| compound | symmetry | system | method | remark | result | experiment |
|---|---|---|---|---|---|---|
| MgCaCs₂Sb₂ | #115 | - | PBEsol | - | calculated smallest valence-to-conduction band gap at the same k-point 1.305 eV | - |
| stannite-type CuMn2InSe4 | I-42m | -2.25% biaxial strain in the (001) plane | HSE06 | - | calculated smallest valence-to-conduction band gap at the same k-point 1.901 eV; largest on-site spin moment 4.497 μ_B; elastic strain energy 4.321 meV per atom; avg. in-plane stress (+ = tension) -1.242 GPa | - |
| Sn₃Ti₂S₇Se₃ | #156 | +0.75% uniaxial strain parallel to [112̄0] | revPBE0 | doubtful: the cells may differ in a second way, such as a distortion that only some of them made, so their differences needn't come from the stated change | calculated smallest valence-to-conduction band gap at the same k-point 1.665 eV | - |
| PbIn₂CaBr₆ | #146 | -1.5% uniaxial strain parallel to [0001] | PBEsol | - | calculated smallest valence-to-conduction band gap at the same k-point 2.823 eV | - |
| CaGeP₂ | #122 | - | M11 | - | calculated smallest valence-to-conduction band gap at the same k-point 6.125 eV | - |
| Cd₃PbS₄ | #8 | - | GLLB-SC | - | calculated smallest valence-to-conduction band gap at the same k-point 2.882 eV | - |
| Zn3In2O6 | R3m | - | r²SCAN+rVV10 | - | calculated smallest valence-to-conduction band gap at the same k-point 1.030 eV | Zn3In2O6 (lamellar, wurtzite-type ZnO slabs interspersed with InO3 lamella, R-3m): band gap = 2.6 eV |
| MgO2 | Pa-3 | - | HSE06 | - | calculated smallest valence-to-conduction band gap at the same k-point 6.424 eV | MgO2 (Pa-3): optical gap = 4.41 eV (nanostructure, UV-Vis absorption) |
| Pb2CdS2Se | P-3m1 | - | HSE06 | - | calculated smallest valence-to-conduction band gap at the same k-point 1.274 eV; hole effective mass mh* harmonically averaged over directions 0.473 m_e | - |
| CsHTe | #11 | - | LDA | - | calculated smallest valence-to-conduction band gap at the same k-point 2.197 eV | - |
| Al₂GaAs₃ | #119 | fixed GaAl₂P₃ cell | DD-PBE0 | - | calculated smallest valence-to-conduction band gap at the same k-point 2.049 eV | - |
| Ag2In2TeSe3 | C2 | - | HSE06 | - | calculated smallest valence-to-conduction band gap at the same k-point 0.947 eV | - |
| SbS₂ | #12 | - | PBEsol | - | calculated smallest valence-to-conduction band gap at the same k-point 1.308 eV | - |
| LuBr₂Cl | #1 | - | HSE06 | - | calculated smallest valence-to-conduction band gap at the same k-point 5.619 eV | - |
| CdSrH₂O₂F₂ | #6 | - | LC-ωPBE | - | calculated smallest valence-to-conduction band gap at the same k-point 10.56 eV | - |
| Li2Ta2SeS3 | P3m1 | +1.5% uniaxial strain along [1-100], other dimensions held | TASK | - | calculated smallest valence-to-conduction band gap at the same k-point 1.433 eV | - |